DFT results

Compound; Symmetry; experiment; Method; Heat of formation [eV/atom]
Bi12GeO20; I23; -; r²SCAN+D4; -1.42
YBCO (Ba2YCu3O7); -; formation enthalpy = -2660 kJ/mol, or -2.12 eV/atom (solution calorimetry); SCAN; -2.09
rock-salt CHf; Fm-3m; formation enthalpy = -218.8 kJ/mol (cubic, 298 K); HSE06+D3; -1.11
O5Sb2; C2/c; formation enthalpy = -230 kcal/mol (298 K); MACE-MPA-0 (a learned potential that was trained on PBE), at its own relaxed structure and not DFT's; -1.19
Li2O3Si; Cmc2_1; formation enthalpy = -1653 kJ/mol (orthorhombic); SCAN; -2.76
Ru2TiGe; Fm-3m; -; rVV10; -0.63
Heusler HfInPd2; -; -; r²SCAN+rVV10; -0.75
D019 YAl3; P63/mmc; formation enthalpy = -185.6 kJ/mol, or -0.4809 eV/atom (Calvet calorimetry); rev-vdW-DF2; -0.46
B20 ReSi; -; formation enthalpy = -0.273 eV/atom (cubic, 298 K, uncertainty 20.9 kJ/mol); r²SCAN, corrected for spin-orbit coupling; -0.25
praseodymium boride (PrB6); Pm-3m; -; rev-vdW-DF2; -0.49
Rb-Bi compound RbBi2; Fd-3m; -; optB88-vdW; -0.40
chalcopyrite CuGaS2; I-42d; -; OFR2; -0.63
BN; F-43m; formation enthalpy = -266.9 kJ/mol (powder, 298.15 K, fluorine bomb calorimetry); RPBE; -1.01
AsCu4KS4; P2_1; -; GGA-PBE; -0.38
orthorhombic PdS2; -; formation enthalpy = -81.2 kJ/mol (298 K); OFR2; -0.33
rhombohedral Bi2Te3; -; formation enthalpy = -0.1622 eV/atom (298 K); optB88-vdW; -0.22
lanthanum boride (LaB6); Pm-3m; formation enthalpy = -400.4 kJ/mol (298 K, solution calorimetry in Pt); rVV10; -0.56
K3B6O10Br; R3m; -; vdW-DF3-opt2; -2.49
LiLuF4; I41/a; -; HSE; -3.88
Sc-Ni compound ScNi; Pm-3m; formation enthalpy = -89.3 kJ/mol (give or take 0.024, by direct synthesis calorimetry); B3LYP; -0.60
CeClO4W; Pc; -; RPBE; -2.45
rock-salt STh; -; formation enthalpy = -94.5 kcal/mol (single crystal, 298 K); HSE; -2.01
potassium boride (KB6); Pm-3m; -; r²SCAN0; -0.02
rock-salt InTe; -; InTe (I4/mcm): formation enthalpy = -17.2 kcal/mol (298 K); PBE0; -0.34
A15 AlNb3; Pm-3n; formation enthalpy = -77 kJ/mol (powder, 298 K, Knudsen effusion vapour pressure); PET-OMATPES (a learned potential that was trained on r²SCAN), at its own relaxed structure and not DFT's; -0.23
Br9Cs3Sb2; P-3m1; -; PBE+D3; -1.22
spinel CdS4Yb2; -; -; GGA-PBEsol; -1.39
Na3Li(SO4)2·6H2O; R3c; -; vdW-DF2; -1.38
B6ClK3O10; R3m; -; BLYP; -2.48
KNb3O8; Cmcm; -; SCAN; -2.88
NaVSi2O6; C2/c; -; HSE; -2.78
cubic GaSb; -; formation enthalpy = -41.7 kJ/mol (ZnS type, 298 K); r²SCAN, corrected for spin-orbit coupling; -0.23